First-principles data

BaNiZnAs<sub>2</sub> (100) (I-4m2), slab thickness = 8.2 Å by vdW-DF3-opt1 -> E<sub>vac</sub> − E<sub>F</sub> 4.00 eV
Y<sub>3</sub>AsSb<sub>2</sub> (Fmmm) by r2SCAN meta-GGA -> incompressibility 68 GPa
SrBiO2Cl (P21/m) by DFT (PBEsol) -> min. optical phonon freq. at Γ (imag. as negative) 66.55 cm^-1
Sn<sub>3</sub>Si<sub>4</sub> (C2/m), neutral tin vacancy (site 3 of 3), 42-atom simulation cell by r2SCAN meta-GGA -> average nearest-neighbor outward relaxation at the defect site -0.263 Å, maximum change in position of a host atom 0.345 Å
La2ZnPtO6 (P21/c), Se substituting for O (site 3 of 3), 1 in 24 by r²SCAN+rVV10 -> substitution energy E<sub>sub</sub> 4.43 eV
chromium aluminium carbide (11-20) (R3m), slab thickness = 4.2 Å by DFT (PBEsol) -> average nearest-neighbor distance ⟨d<sub>NN</sub>⟩ 2.039 Å, film thickness (nucleus to nucleus) 2.879 Å, shortest interatomic contact 1.847 Å
Sc3Ga2N5, (001) film, about 8 Å thick ({110} on the underlying cubic axes), with As for the outermost N by DFT (PBEsol) -> DOS within ~0.2 eV of E<sub>F</sub> 0.239 states/eV per atom
orthorhombic iron disilicide by DFT (PBEsol) -> lattice parameter a 9.782 Å, b 7.708 Å, c 7.746 Å; vs experiment: a = 9.879, b = 7.799, c = 7.839 Å (on the paper's own axes)